With PET-OMAD-S (machine-learned potential), we obtain for alumina [Fdd2, #43] a volume of 8 Å3/atom. Measurements on Al2O3 (R-3c) find a volume of 8.50 Å³/atom (diffraction).
With HSE06@PBE, we obtain for CdZnTe2 [P-4m2] (-3% biaxial strain in the (001) plane, other dimensions held) a computed minimum vertical band gap of 1.669 eV.
Calculations on spinel silicon nitride (under biaxial strain of -1.5% in the (001) plane) with r2SCAN+D3(BJ) yield a computed band gap of 4.0 eV. In experiments on unstrained Si3N4 (γ, spinel, Fd-3m), the band gap is 5.05 eV (direct).
With GGA-PBEsol, we obtain for FeCo7 [P4/mmm] a computed band gap of 0.0 eV.
Calculations on Fe3CoPt3 [Cm, #8] with GGA-PBEsol yield an average Pt-site bond length (12 nearest neighbors) of 2.657 Å.
Calculations on Al3As2Sb [Imm2, #44] (ε_[010] = +1%, uniaxial) with HSE06@PBE yield a computed band gap of 1.6 eV.
Calculations on CrNiSe2 [P-3m1, #164] (ε_[1-100] = -0.8%, uniaxial) with WC yield a magnetic moment per atom of 0.6 μB/atom.
Calculations on TiV3O8 [P2/m, #10] (under biaxial strain of -1.5% in the (001) plane) with GGA-PBEsol yield a density of states within about 0.4 eV of the Fermi energy of 0.441 states/eV per atom, a spin polarization near the Fermi level of 71.84 %, a largest local spin magnetic moment μ_spin of 1.114 μ_B, a strain energy per atom of 4.448 meV per atom and a half-trace of the in-plane stress tensor (compression negative) of -4.583 GPa.
With GGA-PBE, we obtain for Ge5Si [P3m1, #156] (1.5 GPa) a volume of 23 Å3/atom.
With PET-MAD-S 1.6 (machine-learned potential), we obtain for YScV2Si4S4 [I4mm, #107] (under biaxial strain of +0.8% in the (001) plane) a strain energy per atom of 1.606 meV per atom and a half-trace of the in-plane stress tensor (compression negative) of 1.988 GPa.
With LDA+U, we obtain for K2SrC2O6 [R-3m, #166] a computed band gap of 3.8 eV.
Calculations on Ga3AlIn2N6 [P31m, #157] (ε_[1-100] = +3%, uniaxial) with LDA yield a me* of 0.14 mₑ.